formula & space group & system & functional & result & measured \\
\hline
SnO$_{2}$ (tin(IV) oxide) & R32 & - & LDA & c$_{33}$ 92.72 GPa; c$_{44}$ 12.34 GPa; ν$_{H}$ 0.369; longitudinal wave velocity of the polycrystalline aggregate 3.292 km s⁻¹; polycrystalline transverse sound velocity 1.501 km s⁻¹; elastic Debye temperature θ$_{D}$ 172.6 K & SnO2 (P42/mnm): Poisson's ratio = 0.291 (polycrystal, 293 K), longitudinal speed of sound = 7.046 km/s (single crystal, Voigt-Reuss-Hill average of ultrasonic elastic constants), transverse speed of sound = 3.81 km/s, Debye temperature = 570 K \\
GaN (gallium mononitride) & P6$_{3}$/mmc & external pressure of 10 GPa & PBEsol & c$_{33}$ 237.0 GPa; c$_{44}$ 116.9 GPa & - \\
Hf$_{2}$LaKO$_{6}$ & P4/mmm & - & PBE & c$_{33}$ 351.6 GPa; c$_{44}$ 73.67 GPa; ν$_{H}$ 0.266; longitudinal wave velocity of the polycrystalline aggregate 6.247 km s⁻¹; polycrystalline transverse sound velocity 3.529 km s⁻¹; elastic Debye temperature θ$_{D}$ 482.6 K & - \\
TaC & P-62m & - & LDA & c$_{33}$ 572.8 GPa; c$_{44}$ 148.8 GPa & - \\